Computed values

GGA-PBE run on AlGaO₃ (space group Cm), under biaxial strain of -2.4% in the (100) plane finished: calculated min. direct gap = 3.539 eV [observed: AlGaO3 (alloy, R-3c): band gap 6.45 eV (film, XPS energy-loss onset)]
GGA-PBEsol run on Pt2NCl (space group P-4m2), +1.6% biaxial strain in the (001) plane, other dimensions held finished: softest optical mode frequency at q = 0 (negative if unstable) = 100.6 cm⁻¹
GFN1-xTB (tight binding) run on GeSi₂Sn (space group Cm) finished: average volume per atom = 25 Å³ per atom
MACE-MPA-0 (machine-learned potential) run on As₂Mg₄O₉ (space group P-3), ordering with P-3 symmetry, 25% of pairs unlike finished: ΔEf = -1.9 eV atom⁻¹